Task: estimate the N12 result for CuPt₅Mg₄ (space group P4/mmm) (remark: doubtful: it includes the strain energy of another functional's geometry).
Answer: formation energy per atom -0.66 eV atom⁻¹

Q: What does SOGGA give for Mg₄Ra₄Sb₃PH₄ (space group P3m1)?
A: The effective mass of electrons is 0.33 m_0.

Task: estimate the PBEsol result for neutral Bᵢ in Cu₈Sb (space group I4/mmm) (Cu-rich environment, 27 atoms per supercell).
Answer: energy of formation 1.47 eV

Q: What does r2SCAN+D4 give for a (110) slab of LaBrI₂ (space group P2₁/m) (11.6 Å thick) (remark: doubtful: it includes the strain energy of another functional's geometry)?
A: The specific surface energy is 0.32 J/m2.

Task: estimate the HSE06 result for the (010) surface of CdZn4S2Te3 (space group Cm) (4.2 Å film).
Answer: CBM depth below vacuum 2.87 eV

Task: estimate the r2SCAN result for Ti₄Si₃Ge (space group P2/m).
Answer: near-Fermi-level density of states (DOS, window half-width ≈ 0.4 eV) 0.537 states/eV per atom

Task: estimate the r2SCAN result for Al₄InAs₄Sb (space group R3m).
Answer: hole effective mass (harmonic mean over directions) 0.265 m_0

Q: What does HISS give for a (112̄0) slab of TiNiLa₂O₆ (space group R3̄) (8.3 Å thick) (remark: not the ground state)?
A: The CBM depth below vacuum is 2.21 eV.

Task: estimate the r2SCAN+rVV10 result for an atomically thin sheet of YHBrI (space group P6₃mc) (4L) (remark: doubtful).
Answer: ionization potential 5.79 eV

Task: estimate the HSEsol result for a neutral Ga vacancy (site 3 of 3) in Mg2PdGa8 (space group P4/mmm) (33-atom cell).
Answer: near-Fermi-level density of states (DOS, window half-width ≈ 0.4 eV) 0.308 states/eV per atom

Q: What does HSE06 give for Mg3RuPd2InGe2 (space group Amm2)?
A: The polycrystalline transverse sound velocity is 2.305 km/s and the elastic Debye temperature θ_D is 300.8 K.

Q: What does HSE06 give for RhSc₃ (space group Pnma)?
A: The near-Fermi-level density of states (DOS, window half-width ≈ 0.4 eV) is 0.670 states/eV per atom.

Task: estimate the PBEsol result for FeV₃Sc₄O₁₂ (space group P1̄).
Answer: near-Fermi-level density of states (DOS, window half-width ≈ 0.4 eV) 0.466 states/eV per atom, spin polarization near the Fermi level 87.23 % and largest on-site spin moment 1.385 Bohr magnetons

Task: estimate the HSE06 result for a (101̄0) slab of NbLi₂F₆ (space group P3̄1m) (8.6 Å thick).
Answer: calculated E_g 0.00 eV

Task: estimate the SCAN result for Ca₂Sb₂O₂Se₃ (space group C2/m).
Answer: formation energy per atom -1.64 eV atom⁻¹

Task: estimate the PBEsol result for the (11-20) surface of ZnHfN2 (space group P3m1) (8.1 Å film).
Answer: ionization potential 4.47 eV

Task: estimate the r2SCAN result for a (101) slab of Ga₂TiZr₂ (space group P4/mbm) (5.0 Å thick) (remark: doubtful).
Answer: work function φ 3.96 eV

Q: What does r2SCAN give for Ge_{Al} in AlCuNiCo (space group F4̄3m) (1 out of 8)?
A: The near-Fermi-level density of states (DOS, window half-width ≈ 0.4 eV) is 0.741 states/eV per atom.

Q: What does TM give for neutral V_{Nb} (site 4 of 4) in AlWNb₂C₂ (space group P3m1) (calculated in a cell of 48 atoms)?
A: The near-Fermi-level density of states (DOS, window half-width ≈ 0.4 eV) is 0.397 states/eV per atom.

Task: estimate the HSE06 result for orthorhombic CoMnGe.
Answer: magnetization M 1.34 μB/atom
Experiment gives it a saturation moment per atom of 1.38 μB (TiNiSi type, approximate).

Q: What does r2SCAN give for a (100) slab of IrSi (space group P2₁/c) (4.2 Å thick)?
A: The near-Fermi-level density of states (DOS, window half-width ≈ 0.2 eV) is 0.231 states/eV per atom.

Q: What does LDA give for Sn₃Sb₂Se₆ (space group P3̄1m)?
A: The near-Fermi-level density of states (DOS, window half-width ≈ 0.4 eV) is 0.177 states/eV per atom.

Q: What does HSE06+D3(BJ) give for an atomically thin sheet of Cr₂Te₂BrI (space group Pmm2) (2L)?
A: The calculated E_g is 0.00 eV.

Task: estimate the HISS result for a (010) slab of Zr₂Lu₂O₇ (space group C2/m) (9.2 Å thick).
Answer: ionization potential 7.70 eV

Q: What does r2SCAN give for a (100) slab of Au₈Co (space group I4/mmm) (13.0 Å thick) (remark: not the ground state; doubtful: the reference from which the result counts may be unsound)?
A: The specific surface energy is 1.05 J/m2.

Task: estimate the HSE03 result for a (001) slab of Y₂OS₂ (space group P2₁/c) (13.4 Å thick).
Answer: calculated smallest direct gap 3.416 eV

Task: estimate the r2SCAN+D3(BJ) result for ZrTaNb4W2S16 (space group Amm2).
Answer: near-Fermi-level density of states (DOS, window half-width ≈ 0.4 eV) 0.459 states/eV per atom and mixing enthalpy with respect to Pmm2 TaNb₂WS₈ and Pmm2 ZrNb₂WS₈ 0.177 meV per atom

Q: What does HSE06 give for Nb_{Ta} (next to 2 Ta and 6 W) in W₁₃Ta₃ (space group Amm2) (1 out of 6)?
A: The substitution energy E_sub is 0.10 eV.

Q: What does DD-RSH-CAM give for a neutral O vacancy in CaMoO4 (space group I41/amd) (48-atom cell) (remark: doubtful)?
A: The calculated widest DOS gap near the Fermi level E_F is 3.937 eV.
In the lab, undoped CaMoO4 (I41/a) shows a band gap of 3.87 eV (powder, optical band gap).

Q: What does PBEsol give for Ir_{Ge} (site 2 of 2) in 4H-Ge (space group P6₃/mmc) (1 out of 32) (remark: doubtful)?
A: The net μ_spin per cell is 0.284 Bohr magnetons and the largest on-site spin moment is 0.046 Bohr magnetons.

Q: What does r2SCAN give for a (100) slab of orthorhombic YbLaO₃ (space group Pnma) (6.0 Å thick)?
A: The work function φ is 4.74 eV.

Task: estimate the PET-OMat-S (machine-learned potential) result for V7Cr (space group I4/mmm).
Answer: lowest zone-center optical phonon frequency (negative if imaginary) 131.4 1/cm